Computed values

With r2SCAN0, we obtain for LaNbSe4 (I41/a) a calculated Eg (direct) of 2.402 eV.

In experiments on unstrained BeO (P63mc), the band gap is 10.5 eV. Calculations on beryllia (No. 136) (biaxially strained by -1% in the (110) plane) with GW (G₀W₀@r2SCAN) yield a calculated electronic band gap of 10.46 eV.

In experiments on unstrained PdCu (Pm-3m), the band gap is 0 eV (metallic, no gap). Calculations on PdCu (P4/mmm) (on the lattice of AuCu) with AM05 yield a calculated electronic band gap of 0.00 eV.

Calculations on ZnLaNi2As2 (P-3m1) with LDA (VWN) yield a D(E) averaged from about 0.2 eV below to about 0.2 eV above EF of 0.624 states/eV per atom.

With optPBE-vdW, we obtain for GaBP2 (No. 160) (biaxially strained by +1% in the (0001) plane) an atomic volume of 16.6 Å³ per atom.

Calculations on RhRuBaP2 (No. 119) with PBEsol+DMFT yield a maximum PM-phase persistent d-shell moment of 0.036 μ_B, a largest instantaneous d-shell magnetic moment of 1.453 μ_B and a mass enhancement factor of 1.049.

Calculations on Zn3Hg2CdS6 (No. 156) with Stillinger-Weber (force field) (remark: without LO-TO splitting) yield a maximum zone-center phonon frequency (no LO-TO splitting) of 451 1/cm.

Calculations on LiSbTe2 (No. 99) with PET-OMat-S+D3(BJ) (machine-learned potential) (remark: without LO-TO splitting) yield a maximum zone-center phonon frequency (no LO-TO splitting) of 207 1/cm.

Calculations on K2InF5 (P4/mmm) with DFT-HSE06 (remark: doubtful: the cell is unstable against strain in DFT) yield a stiffness matrix element C11 of 31.48 GPa, a stiffness matrix element C12 of 3.96 GPa, a stiffness matrix element C13 of 6.59 GPa, a stiffness matrix element C33 of 109.4 GPa and a stiffness matrix element C44 of -5.86 GPa.

With DFT-r2SCAN, we obtain for Ba6PtAg (Amm2) a formation energy of -0.30 eV atom⁻¹.

With SCAN, we obtain for SnMnLi2Se4 (No. 82) (biaxially strained by +3% in the (001) plane) a magnetization M of 0.00 μB/atom.

With DFT-HSE06, we obtain for Pd9AgAu2 (P-3m1) a formation energy of -0.08 eV atom⁻¹.

With DFT-r2SCAN, we obtain for InYLiCa (No. 216) a formation energy of -0.38 eV atom⁻¹.

Calculations on SnZn3Mg3O8 (No. 12) with SevenNet-l3i5 (machine-learned potential) yield a formation energy of -1.88 eV atom⁻¹.

Calculations on Ni3RuY4 (No. 123) with DFT-r2SCAN yield a calculated electronic band gap of 0.00 eV.

With WC+U, we obtain for La2TiInO6 (R-3) (remark: doubtful: the gap is so narrow that the bands may be crossed or inverted) a calculated electronic band gap of 0.07 eV.

Calculations on Zn3HfCd2 (No. 123) (at the lattice parameters of Mg2HfZn3) with DFT-HSE06 (remark: without LO-TO splitting) yield a maximum zone-center phonon frequency (no LO-TO splitting) of 166 1/cm.

With SOGGA, we obtain for ordered AlSiAs0.5P0.5 (No. 8) (remark: doubtful) an electron effective mass of 0.32 m_0.

Calculations on ordered Cs0.5Rb0.5KZnO2 (No. 38) with DFT-r2SCAN yield an ω_max(Γ) of the simulation cell of 778.4 1/cm and a RbKZnO2–CsKZnO2 mixing energy (I4mm endmembers as reference) of 3.445 meV/atom.

Calculations on Ga2InZnLa (No. 44) with DFT-PBEsol yield an aggregate compressional wave velocity VP of 4.092 km s⁻¹, a polycrystalline transverse sound velocity of 2.243 km s⁻¹ and a θD^el of 270.3 K.

Calculations on Al2BP3 (P3m1) with GW (G₀W₀@HSE06) yield a calculated electronic band gap of 2.06 eV.

With DFT-HSE06, we obtain for ordered Sn0.5Ge0.25Si0.25O2 (No. 65) a calculated electronic band gap of 3.41 eV.

With DFT-PBEsol, we obtain for GaAlMnTi (No. 139) a density of 5.904 g cm⁻³, a mean nearest-neighbour distance of 2.623 Å, a unit cell dimension a of 3.880 Å, a c-axis lattice parameter of 14.91 Å, a mean nearest-neighbour (NN) distance of aluminum for a coordination number of 12 of 2.710 Å and a mean nearest-neighbour (NN) distance of gallium for a coordination number of 12 of 2.709 Å.

Measurements on Fe3Al (Fm-3m) find a saturation moment per atom of 1.3 μB. Calculations on Fe3Al (Fm-3m) with DFT-r2SCAN yield a magnetization M of 1.86 μB/atom.

Calculations on MnRuSn4 (I422) with DFT-PBEsol yield an atomic volume of 19.2 Å³ per atom.

With PET-OMAD-S (machine-learned potential), we obtain for ordered SiSe1.5S0.5 (No. 42) (remark: without LO-TO splitting) a maximum zone-center phonon frequency (no LO-TO splitting) of 274 1/cm.

Calculations on Al2Cu2RhPtTi2 (No. 115) with DFT-r2SCAN (remark: doubtful: the average over energy may be far from the value at the Fermi level itself, and can even change the other way) yield a D(E) averaged from about 0.2 eV below to about 0.2 eV above EF of 0.620 states/eV per atom.

With DFT (LDA), we obtain for MoSeTe (No. 160) (biaxially strained by +3% in the (0001) plane) a calculated Eg (direct) of 1.052 eV.

With DFT-r2SCAN, we obtain for Ca4P2HI (No. 166) a lowest Γ-point phonon frequency excluding acoustic modes (imaginary reported as negative) of 58.01 1/cm, a mean clamped-ion dielectric constant of 5.687, a static refractive index n(0) averaged over directions of 2.385 and a signed birefringence (nε − nω) of -0.042.

With WC, we obtain for GaB3Sb2As2 (No. 8) ([010] axis strained uniaxially by +2%) a calculated electronic band gap of 0.00 eV.

With DFT-r2SCAN, we obtain for Ag2MgGeTe4 (No. 121) an atomic volume of 32.0 Å³ per atom.

Measurements on SrZrO3 (Pnma) find a volume of 13.79 Å³/atom (diffraction). Calculations on SrZrO3 (R-3c) with DFT-PBEsol yield an atomic volume of 13.8 Å³ per atom.